TlCrCl3 (space group Pnma); r²SCAN+U+rVV10; cell volume per atom: 24 Å3/atom
Rh₂IrSb₃Te₃ (space group P2₁); DFT-r2SCAN; cell volume per atom: 23 Å3/atom
TbCd₃ (space group P6₃/mmc); DFT-r2SCAN; cell volume per atom: 23 Å3/atom [lab value: volume 23.12 Å³/atom (diffraction)]
Ag5(HF2)2F8 (space group C2/m); DFT-r2SCAN (remark: the magnetic order is undecided); maximum local magnetic moment: 0.53 μ_B
Hf₃TaAs₂Te₃ (space group R3m); r²SCAN+rVV10; cell volume per atom: 24 Å3/atom
TiSi₂O₆(001) surface (space group C2); DFT-r2SCAN; VBM depth below vacuum: 8.5 eV
LiAlSn (space group P6₃mc); DFT-PBE; net magnetic moment μ: 0.0 Bohr magnetons per atom
LuMnFeO₄ (space group P2/m); DFT-r2SCAN; cell volume per atom: 12 Å3/atom